Calculated properties

## Mg2CdSc6In3 (space group No. 12)
r2SCAN results
lowest ω_opt(Γ) (< 0 if imaginary): 58.48 cm^-1

## Li5CuO4 (space group No. 12), -0.5% isotropic strain within the (100) plane
HSE06+BSE results
binding energy of the first direct exciton: 2.188 eV

## Ti2GeN (space group No. 166)
r2SCAN+D3(BJ)-ATM results
remark: doubtful: the average over energy may be far from the value at the Fermi level itself, and can even change the other way
density of states N(E) averaged over approximately EF ± 0.2 eV: 0.600 states/eV per atom
average band velocity magnitude at EF: 4.242 10⁵ m/s

## RbIn2TlSe4 (space group P-6m2), -1% biaxial strain in the (10-10) plane
vdW-DF-cx results
calculated smallest direct gap: 0.955 eV

## NaAgFeBr4 (space group No. 10)
PBEsol+SOC results
calculated E_gap: 0.00 eV

## In5P4Sb (space group Imm2), -1.2% biaxial strain in the (100) plane
r2SCAN results
volume per atom: 27.0 Å^3/atom

## LuZnGa5 (space group No. 123)
PBEsol results
volume per atom: 18.0 Å^3/atom

## ZnGa2SSe3 (space group P1)
PBEsol+D3(BJ) results
volume per atom: 21.8 Å^3/atom

## Ba3HfSn2O9 (space group No. 164)
DD-r2SCANH results
calculated E_gap: 5.45 eV

## BaTeSe2 (space group No. 99), biaxially strained by +2% in the (001) plane, cell otherwise fixed
LAK results
remark: doubtful: the k-points may have missed a band edge, or a crossing of bands
density of states N(E) averaged over approximately EF ± 0.2 eV: 0.049 states/eV per atom

## LiBSiS4 (space group I-4)
PBEsol results
directionally averaged long-wavelength refractive index: 2.330
Δn (ne − no): 0.024

## HfSnPtS6 (space group P3m1)
PBEsol results
CBM effective mass: 0.49 mₑ

## RuAl2 (space group No. 70), -1% isotropic strain within the (100) plane
HSE06 results
calculated smallest direct gap: 1.764 eV
energy relative to the unstrained structure: 3.727 meV/atom
average in-plane stress (tensile positive): -4.465 GPa

## ZnSc2InN (space group No. 123)
N12 results
density of states N(E) averaged over approximately EF ± 0.2 eV: 0.371 states/eV per atom

## AuCuGa2Te4 (space group I-42m)
optB88-vdW results
volume per atom: 30.2 Å^3/atom

## FeB (space group No. 63), shear strain of +6.75% between the [100] and [001] directions
HSE06 results
remark: doubtful: the cells may be in different spin or electronic states, so their differences needn't come from the stated change
lowest ω_opt(Γ) (< 0 if imaginary): 92.37 cm^-1

## NaLiBe2Sb2 (space group No. 164), uniaxial strain ∥ [11-20]: +2.4%
r2SCAN results
remark: without LO-TO splitting
highest Γ-point phonon frequency: 494 cm^-1

## TaNbTiN3 (space group Amm2), on the lattice of TaNbVN3
PBEsol results
density of states N(E) averaged over approximately EF ± 0.2 eV: 0.464 states/eV per atom
ħω_p (directional average): 3.385 eV
bulk resistivity × MFP, directional mean: 14.50 10⁻¹⁶ Ω m²

## lonsdaleite Si, +0.75% isotropic strain within the (0001) plane
PBEsol results
lowest ω_opt(Γ) (< 0 if imaginary): 94.54 cm^-1
average κL at 300 K: 99.63 W m-1 K-1
phonon thermal conductivity perpendicular to the c-axis at 300 K: 103.3 W m-1 K-1
c-axis lattice thermal conductivity at 300 K: 92.37 W m-1 K-1
average lattice thermal conductivity of the isotopically pure crystal at 300 K: 104.2 W m-1 K-1
lab value: unstrained Si (Fd-3m): thermal conductivity 150 W/(m K) (bulk); unstrained Si (diamond cubic, Fd-3m): thermal conductivity 150 W/(m K) (300 K)

## Li2RhSb (space group No. 216)
r2SCAN results
calculated density: 6.563 g/cm^3
mean nearest-neighbor separation: 2.696 Å
length of lattice vector a: 6.227 Å
average Rh-site bond length (8 nearest neighbors): 2.696 Å

## YAuSi (space group No. 186)
HSE06 results
volume per atom: 20.3 Å^3/atom
lab value: volume 20.03 Å³/atom (diffraction)

## InGa4P5 (space group R3m), +2% uniaxial strain along [0001]
GFN1-xTB (tight binding) results
energy relative to the unstrained structure: 3.462 meV/atom
tension-positive uniaxial stress: 2.395 GPa

## Tl2SnTe (space group No. 122)
TPSS results
remark: doubtful: it includes the strain energy of another functional's geometry
ΔHf: 0.08 eV atom⁻¹

## CaIn2S3O (space group Cm)
r2SCAN results
lowest ω_opt(Γ) (< 0 if imaginary): 77.17 cm^-1
mean high-frequency relative permittivity: 5.253
directionally averaged long-wavelength refractive index: 2.292